## orthorhombic zinc tin nitride (#33)
HSE06 results
calculated E_g (direct): 1.34 eV

## KScSe2 (#166)
HSE06 results
calculated E_g (direct): 3.11 eV
calculated E_g^SOC: 2.17 eV

## Mg3Ta4O12F2 (#166)
HSE06 results
calculated E_g (direct): 4.73 eV
calculated E_g^SOC: 4.31 eV

## NaGdO2 (#141)
HSE06 results
calculated E_g (direct): 5.47 eV
calculated E_g^SOC: 5.39 eV

## distrontium stannate (Sr2SnO4) (#55)
HSE06 results
calculated E_g (direct): 4.21 eV
calculated E_g^SOC: 4.12 eV
measured: Sr2SnO4 (Cmce): optical gap = 4.6 eV (roughly, at an unstated temperature, by optical absorption)

## MgHg2Se2S (#36)
HSE06+D3 results
calculated E_g (direct): 1.35 eV
calculated E_g^SOC: 1.28 eV
ρ: 6.57 g/cm³
energy above the convex hull of competing phases: 89 meV per atom

## Ga2BiP (#122)
HSEsol results
calculated E_g (direct): 0.61 eV
calculated E_g^SOC: 0.31 eV
ρ: 6.39 g/cm³
energy above the convex hull of competing phases: 55 meV per atom

## Sc11Nb3O24 (P1)
HSE06 results
calculated E_g (direct): 4.84 eV

## Mg2ScSbO6 (#146)
HSE06 results
calculated E_g (direct): 5.79 eV

## Tl3SbS3 (#160)
HSE06 results
calculated E_g (direct): 2.26 eV
calculated E_g^SOC: 1.97 eV
ρ: 6.55 g/cm³
energy above the convex hull of competing phases: -4 meV per atom
measured: band gap = 1.48 eV (direct)

## PbTiO4 (#85)
r2SCAN+rVV10 results
calculated E_g (direct): 2.13 eV

## RaZn2O3 (Immm)
HSE06 results
calculated E_g (direct): 3.42 eV